Simulation summary

Calculations on a neutral missing vanadium atom in Sc-V-Al compound ScV4Al8 (I4/mmm) (26-atom cell, chemical potentials of the pure elements) with DFT (r2SCAN) yield an E_f of 2.12 eV.
Calculations on the strontium magnesium gold silicide Sr2MgAu4Si3 (P-4m2) with MS-B86bl yield a mean density of states in a window of roughly ±0.4 eV centred on EF of 0.372 states/eV per atom.
Calculations on germanium-site phosphorus (site 3 of 7) in Ge7C (Pm) (1 of 28 replaced) with DFT (PBEsol) yield a mean density of states in a window of roughly ±0.4 eV centred on EF of 0.153 states/eV per atom.
Calculations on neutral oxygen at an interstitial site in Chevrel-phase KMo6S8 (30-atom cell, chemical potentials of the pure elements) with DFT (PBEsol) yield an E_f of -0.54 eV.
With MACE-MPA-0 (machine-learned potential), we obtain for the Sr-In-Al compound Sr3In4Al2 (C2/m) an incompressibility of 36 GPa.
With HSE12s, we obtain for a (100)-oriented surface of scandium niobium oxide ScNbO4 (C2/m) (12.3-Å-thick slab) a calculated direct band gap of 5.275 eV. Measurements on ScNbO4 (P2/c) find an optical gap of 4.8 eV (from a fit with excitons, not a Tauc plot, at room temperature, by diffuse reflectance, on a powder).
With hybrid DFT (HSE06), we obtain for the Mn-Fe-Ni compound MnFe2Ni3 (P4/mmm) a magnetic moment per atom of 1.93 μB/atom.
Calculations on a (110)-oriented surface of Mo-Ir-Co compound Mo2IrCo (P4/mmm) (3.8-Å-thick slab) with DFT (r2SCAN) yield an electron work function of 4.48 eV.
Calculations on Pt substituting for Sb in Sb2Se2Te (R-3m) (1 in 26) with r2SCAN+D3(BJ) yield a lattice parameter along the a axis of 4.102 Å, a lattice parameter c of 29.55 Å, an average distance from the dopant site to its 6 nearest neighbors of 2.679 Å and a ΔV/V (per-atom volumes) of -0.827 %.
Calculations on the (010) surface of MgCd2ZnO4 (C2/m) (6.3 Å film) with hybrid DFT (HSE06) yield an E_vac − E_CBM of 4.11 eV.
With r2SCAN+SOC, we obtain for TlSe-type KInS2 (I4/mcm) a calculated bandgap of 2.73 eV.
Calculations on a (11-20)-oriented surface of barium niobium rhodium oxide BaNbRhO6 (P312) (7.9-Å-thick slab) with DFT (r2SCAN) yield a ⟨dNN⟩ of 1.932 Å, a film thickness t from the outermost nuclear positions of 7.779 Å and a minimum distance between any two atoms of 1.707 Å.